First-principles data

[AM05] fluorite-type LaH2: volume = 14.7 Å³ per atom [lab value: volume = 15.17 Å³/atom (diffraction)]
[MACE-MPA-0 (machine-learned potential)] Mn1 S2 in Pa-3, uniaxial strain ∥ [111]: -2.25%: energy relative to the unstrained cell = 4.028 meV/atom, uniaxial stress, positive in tension = -4.177 GPa